{"compound": "ordered InTe0.5S0.5", "space_group": "Ama2", "method": "DFT-LDA", "volume [A^3/atom]": 26.6}
{"compound": "ordered Mg0.5Cd0.5In2S4", "space_group": "F-43m", "method": "DFT-LDA", "volume [A^3/atom]": 22.3}
{"compound": "GeC", "space_group": "R3m", "method": "GFN1-xTB (tight binding)", "volume [A^3/atom]": 12.4}
{"compound": "Ge3Br2I4", "space_group": "P-3m1", "system": "+2% biaxial strain in the (0001) plane", "method": "rev-vdW-DF2", "volume [A^3/atom]": 34.6}
{"compound": "alpha-cristobalite SiO2", "space_group": "P41212", "system": "+0.75% biaxial strain in the (001) plane", "method": "rigid-ion Morse (force field)", "volume [A^3/atom]": 13.5, "experiment": "unstrained SiO2 (P41212): volume = 14.27 Å³/atom (diffraction)"}
{"compound": "Ag5CuSn2", "space_group": "Pm", "system": "-1.2% uniaxial strain along [001]", "method": "PBE+D3", "volume [A^3/atom]": 18.1}
{"compound": "Ga2AlSb3", "space_group": "Imm2", "system": "+3.6% biaxial strain in the (001) plane", "method": "PET-MAD-S 1.6 (machine-learned potential)", "volume [A^3/atom]": 30.2}
{"compound": "SiSe2", "space_group": "P6222", "method": "DFT (PBE)", "volume [A^3/atom]": 32.7, "experiment": "SiSe2 (Ibam): volume = 28.25 Å³/atom (diffraction)"}
{"compound": "MoSb", "space_group": "Pm-3m", "method": "DFT (PBE)", "volume [A^3/atom]": 18.3}
{"compound": "Zn2AsBr", "space_group": "P2", "system": "+0.8% biaxial strain in the (001) plane", "method": "PET-MAD-S 1.6+D3(BJ) (machine-learned potential)", "volume [A^3/atom]": 23.0}
{"compound": "HfMoS2Te2", "space_group": "P3m1", "method": "optB88-vdW", "volume [A^3/atom]": 24.4}
{"compound": "akimotoite (MgSiO3)", "space_group": "R-3", "system": "+1.5% biaxial strain in the (0001) plane", "method": "DFT (r2SCAN)", "volume [A^3/atom]": 9.0, "experiment": "unstrained MgSiO3 (R-3): volume = 8.75 Å³/atom (diffraction)"}